According to GFN1-xTB (tight binding), a sheet of Nb3SnSe2S6 (+6% biaxial strain in its plane) has a computed band gap of 0.0 eV.

At the HSE06@PBE level, ordered Cs₀.₅Rb₀.₅MgI₃ (#187) shows a computed smallest direct gap of 4.120 eV.

At the PET-OMat-S (machine-learned potential) level, Sn3Si5 (Cm) (-3.6% uniaxial strain along [100], other dimensions held) shows an energy relative to the unstrained cell of 12.76 meV/atom and a uniaxial stress, positive in tension of -4.498 GPa.

At the GGA-PBE level, O₆Si₂Ti (#5) shows a density of 2.408 g/cm³, a mean distance to the nearest neighbour of 1.653 Å, a lattice constant a of 9.473 Å, a lattice constant b of 5.052 Å, a lattice constant c of 5.766 Å and a β of the conventional cell of 91.18 °.

At the PBE+D3(BJ) level, HgSb₂Si (#160) shows a density of states within about 0.2 eV of the Fermi level of 0.251 states/eV per atom and a mean Fermi velocity of 9.342 10⁵ m/s.

According to GGA-PBEsol, NiAs-type NiSb (uniaxially strained by -1% along [0001]) has a volume of 17 Å³ per atom. As measured, unstrained NiSb (P63/mmc) has a volume of 17.22 Å³/atom (diffraction).

According to GGA-PBE, spinel Co₂CuO₄ has a net moment of 0.1 μB per atom.

According to PET-OMat-S+D3(BJ) (machine-learned potential), KCoO2 (Cmme) (+3% biaxial strain in the (001) plane) has an energy relative to the unstrained cell of 14.57 meV/atom and a mean in-plane stress, positive in tension of 5.291 GPa.